DFT results

We ran r²SCAN on CaPdCuGa2 [I-4m2] (at p = 10 GPa) and found that its volume is 16.5 Å³/atom.

When chlorine (Cl) [Cmce] (at p = 3 GPa) is calculated with PET-OMAD-S+D3(BJ) (machine-learned potential), the volume is 20.5 Å³/atom. Experiment gives Cl (Cmce) at ambient pressure a volume of 27.53 Å³/atom (22 K, diffraction).

When GeSSe [I212121] is calculated with GGA-PBEsol, the volume is 25.1 Å³/atom.

When Ti5Co3 [P4/mmm] (at p = 3 GPa) is calculated with PET-OMat-S (machine-learned potential), the volume is 13.7 Å³/atom.

When Fe4Ni5Pt [Amm2] is calculated with r²SCAN, the volume is 11.6 Å³/atom.

We ran r²SCAN on V3Mo2Cr4 [P-3m1] and found that its volume is 12.9 Å³/atom.

We ran vdW-DF3-opt2 on PbCd2SeTe2 [P3m1] (at p = 2 GPa) and found that its volume is 34.6 Å³/atom.

When Hg4GeSTe4 [I4mm] is calculated with GGA-PBEsol, the volume is 26.8 Å³/atom.